## Ca2RhAgN (P4/mmm)
MACE-MPA-0 (machine-learned potential) results
mean atomic volume: 19.2 A^3/atom

## NaMgBN2 (I-4m2), uniaxial ε_[001] = -2.25%, ε⊥ = 0
ωB97X results
computed lowest direct bandgap: 8.616 eV

## Cs2KZrOH5 (I4mm), +1% [100] uniaxial strain
r²SCAN results
unit-cell parameter c: 9.540 angstrom
ρ: 3.329 g cm⁻³
average distance from each atom to its closest neighbor: 2.319 angstrom
smallest first-neighbour distance of cesium: 3.237 angstrom
longest center-to-vertex distance in the Cs coordination polyhedron: 3.475 angstrom
mean transverse normal strain: -0.235 %

## BiAlO3 (P4mm), at 10 GPa
r²SCAN results
computed electronic band gap: 2.33 eV

## In2BP3 (I-4m2), (001) plane strained biaxially by -1.2%
GGA-PBEsol results
E_strain: 2.442 meV/atom
average in-plane stress (tensile positive): -1.583 GPa

## α-cristobalite aluminium phosphate
GAM results
ε(0): 3.9
experimental value: AlPO4 (phase not stated): static permittivity = 3 (microwave dielectric ceramic)

## La2Rh3Ni (R-3m)
MACE-MPA-0 (machine-learned potential) results
elastic tensor component C44: 25.79 GPa
Poisson's ratio from the Hill-averaged bulk and shear moduli: 0.377
longitudinal wave velocity of the polycrystalline aggregate: 4.149 km/s
polycrystalline shear wave velocity: 1.847 km/s
Debye temperature (elastic): 234.4 K

## Ti3Nb (Cmcm)
GGA-PBEsol results
remark: doubtful
total EPC strength λ: 0.849
conduction-electron mean free path at room temperature: 1.490 nm

## YPt2Cu (P4/mmm)
GGA-PBEsol results
compression modulus: 164 GPa

## CsRbP2F8 (C2)
r²SCAN results
heat of formation: -2.67 eV atom⁻¹

## FrPtF6 (R-3m), +2% biaxial strain in the (0001) plane, other dimensions held
r²SCAN results
lowest zone-centre optic mode frequency (negative when imaginary): 39.55 cm^-1

## BaHOBr (P63mc)
r2SCAN+D3(BJ) results
heat of formation: -2.29 eV atom⁻¹

## vanadium diboride (VB2) (R-3m)
LDA results
computed electronic band gap: 0.00 eV
experimental value: VB2 (P6/mmm): band gap = 0 eV (a metal, no gap)

## Co4CuAgAl2 (Cmmm), (001) plane strained biaxially by +1.5%
GGA-PBEsol results
near-Fermi-level density of states (DOS, window half-width ≈ 0.2 eV): 1.293 states/eV per atom
spin polarization near EF: -74.39 %
largest local magnetic moment (spin contribution): 1.111 μB
E_strain: 3.837 meV/atom
average in-plane stress (tensile positive): 3.308 GPa

## silver thiophosphate (Ag3PS4) (Pmn21), (100) plane strained biaxially by -0.5%
HSE results
computed electronic band gap: 2.34 eV
experimental value: unstrained Ag3PS4 (Pmn21): band gap = 2.43 eV (powder, diffuse reflectance)

## MgPt6Ga (P4/mmm)
HSE results
remark: without LO-TO splitting
highest phonon wavenumber at q = 0 (without LO–TO splitting): 291 cm^-1